Computed values

* hexagonal YScCTe(11-20) in P63mc, hexagonal, 3.7 Å thick film: HSE (remark: doubtful: this k-mesh is coarse for a metal) electron affinity χ 2.4 eV
* trigonal AlSiCN(11-20) in P3m1, trigonal, 7.7 Å thick film: MVS electron affinity χ 2.9 eV
* monoclinic SrOsO3(001) in C2/m, monoclinic, 12.3 Å thick film: GGA-PBEsol electron affinity χ 4.1 eV
* triclinic SbBO3 in P-1, triclinic, 2D slab, 4 ML: rVV10 electron affinity χ 2.9 eV
* monoclinic Sr2ZrSnO6(010) in P21/c, monoclinic, 11.5 Å thick film: GGA-PBEsol electron affinity χ 3.3 eV
* VCdI4 in C2/m, sheet, 1 layer: HSE06+D3 electron affinity χ 3.8 eV
* monoclinic Sn2InSbTe5 in P21, monoclinic, 2D slab, 2 ML: rev-vdW-DF2 electron affinity χ 3.7 eV
* orthorhombic lithium aluminum selenide (LiAlSe2) in Pna21, orthorhombic, (010)-oriented surface, 8.3 Å thick film: r²SCAN electron affinity χ 2.9 eV
* monoclinic Ca2AlGeAs(010) in P21/m, monoclinic, 16.9 Å thick film: EV93 electron affinity χ 2.8 eV
* FrGaSSe in P-1, (110) surface, 10.6 Å film: TASK electron affinity χ 1.1 eV
* monoclinic zirconium titanate (ZrTiO4) in C2/m, monoclinic, (001)-oriented surface, 21.7 Å thick film: GGA-PBEsol electron affinity χ 3.7 eV
* monoclinic La4N2O3(010) in C2/m, monoclinic, 7.3 Å thick film: HSE electron affinity χ 1.3 eV
* trigonal Hg3S2Se(11-20) in P3m1, trigonal, 4.2 Å thick film: r²SCAN electron affinity χ 4.2 eV
* corundum-type indium oxide(11-20), 11.0 Å thick film: HSE electron affinity χ 5.5 eV [observed: In2O3 (Ia-3): electron affinity = 4.45 eV]
* rhombohedral indium monosulfide (InS) in R-3m, rhombohedral, 2D slab, 1 monolayer: rVV10 electron affinity χ 5.0 eV
* tetragonal K4H3F(100) in I4/mmm, tetragonal, 8.2 Å thick film: HSE electron affinity χ 0.6 eV
* Pb4SnS3Se2 in Cm, (010) surface, 8.4 Å film: BEEF-vdW electron affinity χ 3.5 eV
* Mg2Cd2HgTe5 in Imm2, (100) surface, 4.6 Å film: WC electron affinity χ 3.3 eV
* monoclinic In3Al2P5(010) in Cm, monoclinic, 8.1 Å thick film: r²SCAN electron affinity χ 3.9 eV
* tetragonal Cs2ZnSnTe4(100) in I-42m, tetragonal, 4.5 Å thick film: LDA electron affinity χ 3.8 eV
* trigonal CdGa2HfO6(11-20) in P-3m1, trigonal, 3.4 Å thick film: r2SCAN+D3(BJ)-ATM electron affinity χ 3.9 eV
* CuC3NH4I, neutral N-on-C antisite (next to 1 H) in a sheet, 40-atom cell: r²SCAN (remark: doubtful) electron affinity χ 3.3 eV
* orthorhombic Zn5S3Se2(010) in Imm2, orthorhombic, 9.7 Å thick film: HSE electron affinity χ 3.2 eV
* SrTe in P63/mmc, (11-20) surface, 11.5 Å film: sX-LDA electron affinity χ 2.9 eV [observed: SrTe (Fm-3m): electron affinity = 2.4 eV (temperature dependence of conductivity and thermionic emission)]